MgBe15Sn16P32 (space group P-4) | DFT-r2SCAN | volume: 20.2 Å³ per atom
Sc2S (space group P4/nmm) | DFT-PBEsol | volume: 20.0 Å³ per atom
calcite-type CrBO3 | DFT-r2SCAN | volume: 8.6 Å³ per atom [experiment: volume 8.59 Å³/atom (diffraction)]
TlAg7Ga8O16 (space group C2/m) | r²SCANh | volume: 12.1 Å³ per atom
Sc3Ru4Al (space group Im-3m) | DFT-r2SCAN | volume: 15.5 Å³ per atom
La7MnTa8O8N16 (space group P1) | DFT-HSE06 | volume: 13.2 Å³ per atom
ZrMoAl (space group Cmcm) | DFT-r2SCAN | volume: 17.9 Å³ per atom
half-Heusler GdPdBi | DFT-r2SCAN | volume: 25.4 Å³ per atom
Ba7LuCu24O32 (space group Fmmm) | r²SCAN+U | volume: 14.4 Å³ per atom
BiScO4 (space group P-42_1m) | DFT-r2SCAN | volume: 12.9 Å³ per atom
Tb2CoAl4Ge2 (space group I4/mmm) | DFT-r2SCAN | volume: 18.3 Å³ per atom
Ti4GeSi7 (space group P-1) | r²SCAN+rVV10 | volume: 14.3 Å³ per atom
K3Ir2Zn7 (space group I4/mmm) | r²SCAN+rVV10 | volume: 25.7 Å³ per atom
SmIrIn2 (space group Cmcm) | r²SCAN+rVV10 | volume: 22.0 Å³ per atom
TaRh4Al5 (space group P4/mmm) | DFT-r2SCAN | volume: 13.9 Å³ per atom
Y2Co7B3 (space group P6/mmm) | DFT-r2SCAN | volume: 11.5 Å³ per atom
Tl7AgS8O24F8 (space group Cm) | DFT-HSE06 | volume: 17.3 Å³ per atom
BiCdS2Cl (space group Pnma) | r²SCAN+rVV10 | volume: 23.6 Å³ per atom [experiment: volume 23.76 Å³/atom (293 K, diffraction)]
Ba7YbW16O48 (space group Cm) | r²SCAN+U | volume: 14.8 Å³ per atom
ZrPd (space group Cmcm) | DFT-r2SCAN | volume: 19.0 Å³ per atom
CuHg2AlTe4 (space group I-4) | DFT-r2SCAN | volume: 31.1 Å³ per atom
UV2O6 (space group P-31m) | r²SCANh | volume: 11.4 Å³ per atom
Cu13Ge2 (space group P-1) | DFT-PBEsol | volume: 11.8 Å³ per atom
hexagonal RbMgF3 (space group P6_3/mmc) | DFT-r2SCAN | volume: 13.9 Å³ per atom
Ca2Os3B5 (space group C2) | DFT-r2SCAN | volume: 14.0 Å³ per atom [experiment: volume 14.06 Å³/atom (diffraction)]
Hf24CrGe15 (space group Imm2) | DFT-r2SCAN | volume: 18.8 Å³ per atom
CaCo2O4 (space group I41/a) | r²SCAN+U | volume: 11.1 Å³ per atom
Mg11Cd4BeTe16 (space group I-42m) | HSEsol | volume: 32.5 Å³ per atom
Sc4BiS2 (space group Pnma) | DFT (LDA) | volume: 19.5 Å³ per atom
Y3IrO6 (space group R-3) | DFT-r2SCAN | volume: 13.5 Å³ per atom
Ti4GeN3 (space group P63/mmc) | r²SCAN+rVV10 | volume: 11.0 Å³ per atom
HfSn15O32 (space group Fmmm) | B3LYP | volume: 12.4 Å³ per atom